The (011) surface of ScMo3B8 (Fmmm) was studied in r2SCAN, where its WF equals 4.01 eV.

Within the study of adsorption in BEEF-vdW (on RPBE's structures), the orthorhombic Mn3Ga2Al(131) surface (Cmmm, #65) is found to have a Bayesian error estimate σ for the adsorption energy of hydrogen (BEEF-vdW) of 0.06 eV, a Bayesian error estimate σ for the adsorption energy of sulfur (BEEF-vdW) of 0.15 eV and a BEEF-vdW ensemble uncertainty in the adsorption energy difference between H and S of 0.14 eV.

tetragonal Hg2SiTe4 (I-4, #82) was studied in r2SCAN+rVV10, where its bulk modulus B_0 equals 34 GPa.

the D019 Co3Pt(0001) surface was studied in r2SCAN, where its WF equals 4.91 eV.

Within G₀W₀@r2SCAN, trigonal K2BeSiH6 (P3m1, #156) is found to have a computed direct bandgap E_g,dir (G0W0 with SOC) of 5.97 eV and a computed difference between the direct and fundamental band gaps (G0W0+SOC) of 0.12 eV.

Within r2SCAN, the orthorhombic GaSn2Br5(113) surface (Cmcm, #63) is found to have a surface energy σ of 0.03 J m-2.

Within r2SCAN, Pt5Au3Zn4 (P2/m) is found to have a V/N of 15.2 Å³ per atom.

delafossite CuGaO2 (R-3m) was studied in DD-r2SCANH with spin-orbit coupling, where its DD-r²SCANH direct–fundamental gap difference E_g,dir − E_g equals 1.31 eV.

Within DD-r2SCANH with spin-orbit coupling, monoclinic (CO2)(TeF6) (P2/m, #10) is found to have a computed bandgap of 8.82 eV.

orthorhombic Yb2MgMnCo4Ni (Imma, #74) was studied in r2SCAN, where its V/N equals 14.9 Å³ per atom.

A neutral Te vacancy defect (VTe) in monoclinic Sr9Bi2Te6 (C2/m, #12) was studied in r2SCAN+rVV10, where its total magnetic moment change ΔM upon vacancy formation equals 0.00 μB.

orthorhombic Be2Ga5P5Se2 (Pmn2_1, #31) was studied in HSE06, where its computed bandgap equals 2.25 eV.

Within r2SCAN, monoclinic Cu2W2O7 (P2_1/c, #14) is found to have a V/N of 13.6 Å³ per atom.

Within r2SCAN, Sm4(HO2)(SeO4)4(OH)3 (P1) is found to have a r2SCAN high-frequency relative permittivity of 3.00.

As measured, Lu3NbO7 (alloy, Fm-3m) has a band gap of 3.8 eV (absorption edge in optical transmission). Lu3NbO7 (C2221) was studied in HSE06, where its computed direct band gap equals 4.47 eV and its bandgap calculated with spin–orbit coupling (SOC) equals 4.26 eV.

the cubic RaBiO3(110) surface (Pm-3m, #221) was studied in r2SCAN+rVV10, where its surface energy σ equals 0.83 J m-2.